formula & symmetry & case & functional & remark & result & measured \\
\hline
K$_{4}$Sb$_{3}$ & Cmcm & - & DFT (PBEsol) & - & E$_{form}$ -0.47 eV/atom & - \\
α-NaMnO2 & C2/m & - & DFT (PBEsol) & doubtful & orientationally averaged effective hole mass (harmonic average) 3.372 m0; largest atomic spin magnetic moment 3.084 μ_B & ordered moment 2.92 μB (for Mn) \\
PbSrHf$_{2}$O$_{6}$ & P4/mmm & - & DFT (PBEsol) & - & lowest zone-center optical phonon frequency (negative if imaginary) -90.68 1/cm & - \\
ordered Cd$_{0.8}$Hg$_{0.2}$Se & Imm2 & - & Stillinger-Weber (force field) & - & B$_{0}$ 53 GPa & - \\
GaB$_{3}$P$_{4}$ & P$\bar{4}$3m & - & SCAN & - & mean atomic volume 13.6 A^3/atom & - \\
HfZnO3 & R32 & +0.75% uniaxial strain along [0001] & PBE+U & - & orientationally averaged effective hole mass (harmonic average) 2.019 m0 & - \\
RhCuAl$_{4}$ & P4/mmm & 2.5 GPa & DFT-LDA & - & density of states N(E) averaged over approximately E$_{F}$ ± 0.2 eV 0.462 states/eV per atom & - \\
BaPbTiSnO6 & P4/nmm & - & DFT (PBEsol) & doubtful & orientationally averaged effective hole mass (harmonic average) 1.500 m0 & - \\
RbAgCl2 & P-3m1 & - & DFT (PBE) & - & mean atomic volume 28.5 A^3/atom & - \\
ZrTi7Si8 & Pmmm & -1% uniaxial strain along [100] & MACE-MPA-0 (machine-learned potential) & - & elastic strain energy 0.147 meV/atom; tension-positive uniaxial stress -0.297 GPa & - \\
InB2N3 & C2/m & - & PET-OMat-S (machine-learned potential) & doubtful: it relaxed to a cell whose proportions differ from the given one's by over 8% & mean atomic volume 13.5 A^3/atom & - \\
Fe$_{4}$CoPd & Pm & - & EAM (force field) & doubtful: it relaxed to a cell whose proportions differ from the given one's by over 8% & mean atomic volume 12.0 A^3/atom & - \\
HfZr$_{2}$VO$_{8}$ & P3m1 & - & rev-vdW-DF2 & - & density of states N(E) averaged over approximately E$_{F}$ ± 0.4 eV 0.171 states/eV per atom; electron spin polarization in an energy window around E$_{F}$ 99.21 %; largest atomic spin magnetic moment 1.132 μ_B & - \\
Ge$_{3}$Cl$_{8}$ & P2$_{1}$/c & uniaxial strain ∥ [010]: -0.8% & HSE06@PBE & - & theoretical E$_{gap}$ 2.48 eV & - \\
Ba$_{2}$ZrSnO$_{6}$ & P4/mmm & -2.4% (001) biaxial strain & DFT-LDA & - & mean atomic volume 13.6 A^3/atom & - \\
1T-SnSSe & - & +2.4% (0001) biaxial strain & GW (G0W0@PBE) & - & theoretical min. direct gap 1.234 eV & - \\